Simulation summary

Within HISS, the (001) surface of titanium tantalum germanide Ti2TaGe6 [C222] (20.2-Å-thick slab) is found to have a calculated bandgap of 0.0 eV.
The (010) surface of magnesium zinc sulfide MgZn3S4 [Cm] (5.8-Å-thick slab) was studied in HISS, where its calculated bandgap equals 4.4 eV. Experimentally, Zn0.75Mg0.25S (alloy, P63mc) has a band gap of 3.95 eV (film, 300 K, optical transmission).
The (010) surface of V-W-Ru compound V3WRu2 [Cmmm] (6.4-Å-thick slab) was studied in DFT-HSE06, where its calculated bandgap equals 0.0 eV.
CuYBC [P4/nmm] was studied in DFT-HSE06, where its calculated bandgap equals 0.0 eV.
MgNiO3 [Pnma] was studied in DFT-HSE06, where its calculated bandgap equals 1.1 eV.
the yttrium titanium nitride Y5TiN6 [C2/m] was studied in DFT (LDA), where its calculated bandgap equals 0.0 eV.
Within BEEF-vdW, a (001) thin film of Ag-In compound Ag2In (t_film ≈ 12 Å, surface ∥ parent {0001}_hex, Au replacing the outermost In) is found to have a calculated bandgap of 0.0 eV.
the Sc4GeTe4(110) surface [C2/m] (3.8-Å-thick slab) was studied in DFT-HSE06, where its calculated bandgap equals 1.0 eV.
Within DFT-HSE06, the titanium tantalum chromium nitride Ti2TaCrN3 [C2/m] is found to have a calculated bandgap of 0.0 eV.
Within HSEsol, Co4Nb4Si3Ge [P-43m] is found to have a calculated bandgap of 1.6 eV.
The (11-20) surface of Ru-Pt-Al compound RuPt2Al4 [R-3m] (10.5-Å-thick slab) was studied in HSE12s+SOC, where its calculated bandgap equals 0.0 eV.
The (100) surface of cesium rubidium palladium selenide CsRbPdSe2 [Imm2] (3.8-Å-thick slab) was studied in HISS, where its calculated bandgap equals 1.7 eV.
Ge2Mg2SeS2Te [Cm] was studied in B3LYP, where its calculated bandgap equals 1.6 eV.
The (10-10) surface of Zr2Fe3Si [P63/mmc] (4.3 Å film) was studied in DFT-r2SCAN, where its calculated bandgap equals 0.0 eV.
A (100) thin film of Ba-In-Bi compound Ba2In3Bi2 (slab thickness of about 12 Å, indexed in the ordered cell, Bi atoms nearest the surface replaced with Sb) was studied in DFT-PBEsol, where its calculated bandgap equals 0.0 eV.
RbNpCuS3 [Cmcm] was studied in DFT (LDA), where its calculated bandgap equals 0.0 eV.